DFT results

crystal; symmetry; system; theory; remark; result; lab value
orthorhombic WV2RuO10; Pmn21, no. 31; -; r2SCAN; -; average DOS within approximately ±0.4 eV of the Fermi level 0.225 states/eV per atom; -
chalcopyrite AIS; -; zinc incorporated on the silver sublattice, 25% Zn; r2SCAN; -; "lattice parameter a 5.821 Å; c 11.57 Å; mean distance between the dopant and its 4 nearest neighbours 2.373 Å; relative change in mean atomic volume -0.368 %"; -
wurtzite aluminum nitride; -; -; PBE; -; V/N 10.7 Å^3/atom; volume = 10.43 Å³/atom (diffraction)
SnGe; P21/m; neutral Ge vacancy (next to 1 Ge and 3 Sn), 24-atom cell, Sn-rich; r2SCAN; doubtful: it includes the strain energy of another functional's geometry; formation energy E_f 2.51 eV; -
rutile vanadium dioxide; P42/mnm, no. 136; (100) surface, 9.1 Å film; PBEsol; -; "average DOS within approximately ±0.2 eV of the Fermi level 0.415 states/eV per atom; spin polarisation of the electronic states near the Fermi level 87.27 %; maximum local spin moment 1.338 μB"; -
AlGaN2; Cm; -; MACE-MPA-0 (machine-learned potential); -; V/N 11.2 Å^3/atom; -
Al2AsPO8; I-4; neutral Al vacancy, 24-atom cell, from the pure elements; MACE-MPA-0 (machine-learned potential); -; formation energy E_f 13.50 eV; -
TaSiC2; R3m; -; PW91; -; average DOS within approximately ±0.4 eV of the Fermi level 0.342 states/eV per atom; -
orthorhombic Ga3PAsSb; Imm2, no. 44; -; PBEsol; -; "lattice parameter a 4.057 Å; b-axis lattice constant 4.058 Å; c 17.20 Å"; -
TlSe-type TlInS2; I4/mcm; (100) surface, 7.7 Å film; HSE06@PBE; -; computed lowest direct bandgap 1.996 eV; bulk TlInS2 (layered, C2/c): smallest direct gap = 2.58 eV (10 K, absorption and reflection spectroscopy)
orthorhombic Ge3Si3N8; Imm2, no. 44; aluminum incorporated on the germanium sublattice (4-fold site), 1 in 6; SevenNet-0 (machine-learned potential); -; substitution energy E_sub -1.48 eV; -
rhombohedral potassium yttrium tetrafluoride (KYF4); R-3m, no. 166; -; SevenNet-l3i5 (machine-learned potential); -; "G_VRH 26.91 GPa; Hill Young's modulus EH 68.20 GPa; elastic constant C11 97.54 GPa; elastic constant C12 43.10 GPa; elastic constant C13 24.49 GPa; elastic constant C33 71.16 GPa"; -
monoclinic Zn2MgS3; Cc, no. 9; (010) surface, 17.2 Å film; PBEsol; -; computed lowest direct bandgap 2.902 eV; -
cubic molybdenum (Mo); Im-3m, no. 229; (110) surface, 11.2 Å film; optB86b-vdW; -; average DOS within approximately ±0.2 eV of the Fermi level 0.849 states/eV per atom; -
orthorhombic Sn3MgO4; Pmm2, no. 25; nanosheet, 1 layer; PBE+D3(BJ); doubtful; E_vac − E_CBM 2.69 eV; -
monoclinic SnGe3Te4; Cm, no. 8; -; PBEsol; -; minimum interatomic distance 2.830 Å; -
trigonal disilver fluoride (Ag2F); P-3m1, no. 164; (10-10) surface, 12.5 Å film; MS2; -; average DOS within approximately ±0.2 eV of the Fermi level 0.106 states/eV per atom; -
YAlO3; R-3c; (11-20) surface, 7.9 Å film; PBEsol; -; "mean nearest-neighbour (NN) spacing 1.929 Å; height difference between the highest and lowest nuclei in the film 7.137 Å; minimum interatomic distance 1.822 Å"; -
SnSiO4; Cmmm; (010) surface, 6.4 Å film; PBE; doubtful: it includes the strain energy of another functional's geometry; surface formation energy 0.88 J/m2; -
CuSn; -; slab cut parallel to the (10-10) plane, about 7 Å thick, with Al for the outermost Sn; PBE; -; WF 4.24 eV; -
WSSe; R3m; sheet, 2 layers; PBE+D3(BJ); doubtful; E_vac − E_CBM 3.27 eV; -
tetragonal TiHf3O8; I-42m, no. 121; neutral hydrogen at an interstitial site, 24-atom cell; HSE06+D3(BJ)-ATM; -; "computed largest energy gap near the Fermi level 3.605 eV; computed ε(lowest unoccupied) − ε(highest occupied) 0.567 eV; net spin magnetisation per cell 1 μB; maximum local spin moment 0.637 μB"; -
hexagonal Ni10HfCa; P6/mmm, no. 191; cadmium incorporated on the nickel sublattice (site 1 of 3), 10% Cd; revPBE; -; "average DOS within approximately ±0.4 eV of the Fermi level 0.991 states/eV per atom; spin polarisation of the electronic states near the Fermi level -18.56 %; maximum local spin moment 0.241 μB"; -
anatase titania; -; (100) surface, 5.7 Å film; HSE06; -; computed Eg 3.71 eV; bulk TiO2 (anatase, I41/amd): band gap = 3.2 eV (bulk value)
orthorhombic Sn2Cu3Co3; Pmm2, no. 25; -; PBE; doubtful: it includes the strain energy of another functional's geometry; heat of formation 0.10 eV/atom; -
tetragonal Nb5Te4; I4/m, no. 87; neutral tellurium self-interstitial, 27-atom cell, Nb-rich; PBEsol; -; formation energy E_f 6.10 eV; -
hexagonal AuScGe; P63mc, no. 186; (11-20) surface, 8.6 Å film; rev-vdW-DF2; -; ionization energy 4.36 eV; -
orthorhombic Mo2NbTi; Imm2, no. 44; (010) surface, 4.4 Å film; PBE; -; WF 4.35 eV; -
monoclinic AlGa2Li3O6; C2/m, no. 12; (010) surface, 4.3 Å film; PBEsol; -; ionization energy 5.38 eV; -
tetragonal Al2InAs3; I-4m2, no. 119; -; HSE03; -; computed Eg 1.74 eV; -
triclinic SnCuF6; P-1, no. 2; -; PBEsol; -; "lattice parameter a 5.104 Å; b-axis lattice constant 5.197 Å; c 5.410 Å"; -
tetragonal PbSn5La8; I-4, no. 82; -; MACE-MPA-0 (machine-learned potential); -; V/N 33.7 Å^3/atom; -